Q: What does GW (G₀W₀@PBE) give for rhombohedral magnesium metatitanate (MgTiO3) (#160)?
A: The calculated direct band gap is 4.189 eV.
Experimentally, MgTiO3 (geikielite, R-3) has a band gap of 3.7 eV.

Task: estimate the HSE06@PBE result for monoclinic BaPbN2C2S2Cl2 (#6) (uniaxial strain ∥ [010]: -0.8%).
Answer: calculated direct band gap 3.980 eV

Task: estimate the DFT (PBE) result for tetragonal LaNi4Al8 (#139).
Answer: magnetization M 0.00 Bohr magnetons per atom

Task: estimate the DFT (PBEsol) result for hexagonal silicon dioxide (SiO2) (#179) (uniaxial strain ∥ [0001]: +0.75%).
Answer: V/N 18.3 Å³/atom
When unstrained SiO2 (P3221) is measured, the volume is 12.55 Å³/atom (diffraction).

Task: estimate the HSE06 hybrid DFT result for orthorhombic SnTiSi2O8 (#47).
Answer: calculated direct band gap 2.996 eV

Task: estimate the PET-OMAD-S+D3(BJ) (machine-learned potential) result for monoclinic TeSe5 (#5) (remark: doubtful: it relaxed to a cell whose proportions differ from the given one's by over 8%; without LO-TO splitting).
Answer: maximum zone-center phonon frequency (no LO-TO splitting) 209 cm^-1

Task: estimate the DFT (PBE) result for tetragonal FePtNi6 (#123) (uniaxial strain ∥ [110]: +1%).
Answer: calculated bandgap 0.00 eV

Task: estimate the PBE+U result for monoclinic GdZnAs (#11).
Answer: maximum spin magnetic moment on a single atom 6.970 μB